How well do first-principles methods describe NaZnZr2F11 (C2/m)?

### Volume
| source | value | notes |
|---|---|---|
| DFT-r2SCAN | 14.19 Å³/atom | calculated |
| DFT-PBE | 14.79 Å³/atom | calculated |
| experiment | 13.96 Å³/atom | 293 K, diffraction |